r2SCAN meta-GGA predicts that CaCu4P2 (space group P2_1/c, no. 14) has a bulk modulus of 97 GPa.
r2SCAN meta-GGA predicts that InCr3Re2Se8 (space group R-3m, no. 166) has a bulk modulus of 76 GPa.
GGA-PBEsol gives Ca3Ni4Si4 (space group Immm) a bulk modulus of 99 GPa.
r2SCAN meta-GGA gives CuGeAsS (space group Pmn2_1, no. 31) a bulk modulus of 76 GPa.
r2SCAN meta-GGA gives β-trilithium tantalate (space group C2/c, no. 15) a bulk modulus of 102 GPa.
r2SCAN meta-GGA gives FeCo3Al2 (space group P-3m1, no. 164) a bulk modulus of 192 GPa.
r2SCAN meta-GGA gives stannite Cu2HgGeS4 a bulk modulus of 77 GPa.
r2SCAN meta-GGA gives La2MgPdO6 (space group P2_1/c, no. 14) a bulk modulus of 153 GPa.
r2SCAN+rVV10 gives Na2Sn2Bi (space group Cmmm, no. 65) a bulk modulus of 37 GPa.
r2SCAN meta-GGA gives CaAlGe2 (space group P-3m1) a bulk modulus of 60 GPa.
r2SCAN+rVV10 predicts that PbBrCl (space group Pnma) has a bulk modulus of 36 GPa.
r2SCAN+rVV10 predicts that NaCu2Te2 (space group P-3m1) has a bulk modulus of 42 GPa.
r2SCAN meta-GGA predicts that Na2LiUO4 (space group I4/mmm, no. 139) has a bulk modulus of 70 GPa.
r2SCAN+rVV10 predicts that Al10Si2O19 (space group Pm, no. 6) has a bulk modulus of 129 GPa. Measurements on Al5SiO9.5 (alloy, mullite, Pbam) find a bulk modulus of 171 GPa (single crystal, 298 K, derived from single-crystal elastic constants, Brillouin spectroscopy).
r2SCAN meta-GGA gives TiTa3 (space group Immm, no. 71) a bulk modulus of 165 GPa.
r2SCAN meta-GGA predicts that TiNb4C4 (space group I4/m, no. 87) has a bulk modulus of 233 GPa.
r2SCAN meta-GGA predicts that BaSrCeZrO6 (space group P2_1, no. 4) has a bulk modulus of 136 GPa.
GGA-PBEsol predicts that Sc6Mg2N (space group Fm-3m, no. 225) has a bulk modulus of 66 GPa.
r2SCAN meta-GGA gives CdAlON (space group Pmc2_1, no. 26) a bulk modulus of 139 GPa.
r2SCAN+U gives zinc iodate (space group P2_1, no. 4) a bulk modulus of 37 GPa. Experimentally, it has a bulk modulus of 21.6 GPa (powder, high-pressure X-ray diffraction).
r2SCAN+rVV10 predicts that V5Ge3 (space group P6_3/mcm, no. 193) has a bulk modulus of 129 GPa.
r2SCAN meta-GGA gives trilithium hexafluoroferrate (space group R-3, no. 148) a bulk modulus of 57 GPa.
r2SCAN meta-GGA predicts that L21 Ni2MnSn has a bulk modulus of 153 GPa.
r2SCAN meta-GGA gives Ca2CuNiN2 (space group Pmmm, no. 47) a bulk modulus of 110 GPa.
r2SCAN meta-GGA gives NbW4 (space group C2/m, no. 12) a bulk modulus of 289 GPa.
r2SCAN meta-GGA gives La3Rh7Pd2 (space group R-3m, no. 166) a bulk modulus of 154 GPa.
r2SCAN+rVV10 predicts that ordered Mg0.2Hg0.8S (space group I-4, no. 82) has a bulk modulus of 61 GPa.
r2SCAN meta-GGA predicts that In4GeS4 (space group Pa-3, no. 205) has a bulk modulus of 33 GPa.
r2SCAN meta-GGA predicts that AgSbTe (space group Pnma, no. 62) has a bulk modulus of 39 GPa.
r2SCAN meta-GGA predicts that Cu3BSe4 (space group I-42m) has a bulk modulus of 85 GPa.
r2SCAN+U+rVV10 predicts that O1-nickel(IV) oxide has a bulk modulus of 85 GPa.
r2SCAN meta-GGA gives Zr4Cu2In5 (space group P2/m, no. 10) a bulk modulus of 99 GPa.